First-principles data

Within r²SCAN+U, orthorhombic CsMn$_2$V$_2$O$_7$Cl (Pma2) is found to have a calculated density of 3.72 g/cc and an E$_{compound}$ − E$_{competing}$ phases of 3 meV atom⁻¹. Within r²SCAN+U, rhombohedral CuCrF$_6$ (R32) is found to have a maximum local magnetic moment of 2.27 μB, a μ$_{0M}$ of 0.00 T and a ferromagnetic stabilization energy relative to the lowest competing magnetic order of -130 meV per magnetic atom. Within DFT (r2SCAN), FeO2Tl (R32) is found to have a magnetic moment per atom of 0.00 μB per atom. trigonal RbBi$_2$IF$_6$ (P$\bar{3}$m1) was studied in DD-r²SCANH with spin-orbit coupling, where its calculated band gap equals 3.47 eV. delafossite CuAlO2 (R-3m) was studied in DFT (r2SCAN), where its modulus of rigidity equals 89 GPa and its elastic modulus equals 230 GPa. orthorhombic BaIn$_2$Te$_4$ (Cccm) was studied in r²SCAN+rVV10, where its magnetic moment per atom equals 0.00 μB per atom. rhombohedral Zn$_2$Co$_3$FeO$_8$ (R$\bar{3}$m) was studied in r²SCAN+U, where its maximum local magnetic moment equals 3.99 μB, its μ$_{0M}$ equals 0.00 T and its ferromagnetic stabilization energy relative to the lowest competing magnetic order equals -7 meV per magnetic atom. Within r²SCAN+rVV10, tetragonal U$_2$PtC$_2$ (I4/mmm) is found to have a formation energy of -0.47 eV/atom. Within r²SCAN+U+rVV10, O3-NaFeO$_2$ is found to have a V/N of 10.5 Å3/atom. As measured, NaFeO2 (Pna21) has a volume of 13.60 Å³/atom (diffraction). Within DFT (r2SCAN), tetragonal K$_2$HgGeSe$_4$ (I$\bar{4}$2m) is found to have a V/N of 28.0 Å3/atom. Within DFT (r2SCAN), rhombohedral Sc$_2$OsPt$_3$Zn$_2$ (R3m) is found to have a V/N of 15.5 Å3/atom. Within DFT-PBE, monoclinic Y$_3$AuI$_3$ (P2$_1$/m) is found to have a calculated density of 5.87 g/cc, an E$_{compound}$ − E$_{competing}$ phases of 60 meV atom⁻¹, a cohesive energy (E$_{coh}$) of 3.85 eV/atom and a D(E$_F$) of 0.61 per eV per atom.